When the (112̄0) C2 Cr1 Mo3 N2 surface (#156) (7.0 Å thin film) is calculated with SevenNet-l3i5 (machine-learned potential), the γ_surf is 2.68 J m⁻².
When a neutral Mg interstitial in Mg7Ga4 (P-6m2) (33-atom cell) is calculated with DFT-r2SCAN, the displacement d_max of the most displaced host atom is 2.504 Å.
When Cu2ZnGeS2Se2 (P1) is calculated with DFT-PBEsol (remark: doubtful: the gap is so narrow that the bands may be crossed or inverted), the calculated band-gap energy is 0.07 eV. In experiments on Cu2ZnGeS2Se2 (alloy, I-4), the band gap is 1.69 eV (film, external quantum efficiency edge).
When a neutral N vacancy in Hf4 In1 Mg1 N2 (#187) (supercell size: 32 atoms) is calculated with MS1, the N(E) within ~0.4 eV of EF is 0.501 states/eV per atom.
We ran DFT-PBEsol on In-site Ni in wolframite-type indium vanadate (1/4 substitution) (remark: doubtful) and found that its ΔE_sub is 3.16 eV.
We ran DFT-r2SCAN on In-site Sn (site 2 of 2) in In3 Sc12 Zr1 (#123) (1/6 substitution) and found that its N(E) within ~0.4 eV of EF is 1.343 states/eV per atom.
We ran DFT-r2SCAN on the (1 0 0) Br1 F2 K3 surface (#71) (4.3 Å thin film) and found that its γ_surf is 0.28 J m⁻².
We ran DFT-HSE06 on a sheet of PbBi2Po4 (R-3m) (2 layers) and found that its effective mass of electrons is 0.06 m_0.
When the (110) surface of V2NiCu (P4/mmm) (3.5 Å film) is calculated with DFT (LDA), the N(E) within ~0.2 eV of EF is 1.736 states/eV per atom.
When Y-site Ti in O6 Sc1 Y3 (#148) (1/12 substitution) is calculated with DFT-HSE06, the calculated largest spacing between adjacent energy levels near the Fermi level is 3.030 eV, the calculated ε(lowest unoccupied) − ε(highest occupied) is 3.030 eV, the net spin magnetisation per cell is 1 Bohr magnetons and the maximum local spin moment is 0.755 Bohr magnetons.
When Sc-site Na in O12 Sc6 W1 (#148) (x_Na = 16.7%) is calculated with MGGAC, the net spin magnetisation per cell is 1.997 Bohr magnetons and the maximum local spin moment is 0.622 Bohr magnetons.
We ran PBEsol0 on a neutral H interstitial in calcium nitride hydride (#227) (supercell size: 32 atoms) and found that its calculated ε(lowest unoccupied) − ε(highest occupied) is 0.000 eV, its net spin magnetisation per cell is 1 Bohr magnetons and its maximum local spin moment is 0.263 Bohr magnetons.
We ran DFT-HSE06 on α-tin (#227) and found that its N(E) within ~0.4 eV of EF is 0.035 states/eV per atom.
We ran SOGGA on the (100) surface of Au8ZnAl2 (P-1) (9.0 Å film) (remark: doubtful: it includes the strain energy of another functional's geometry) and found that its γ_surf is 1.21 J m⁻².
We ran DFT-r2SCAN on P-site Sn (site 1 of 8) in ordered Ga₀.₆₂₅Al₀.₃₇₅P (#6) (1/16 substitution) and found that its lattice parameter a is 6.714 Å, its b is 3.888 Å, its c lattice constant is 12.98 Å, its average distance from the dopant site to its 4 nearest neighbors is 2.558 Å and its atomic volume change ΔΩ/Ω0 is 2.370 %.
We ran BLYP on a neutral In vacancy (site 2 of 4) in ordered In₀.₈₇₅Ga₀.₁₂₅P₀.₅As₀.₅ (#25) (supercell size: 32 atoms) and found that its calculated ε(lowest unoccupied) − ε(highest occupied) is 0.000 eV.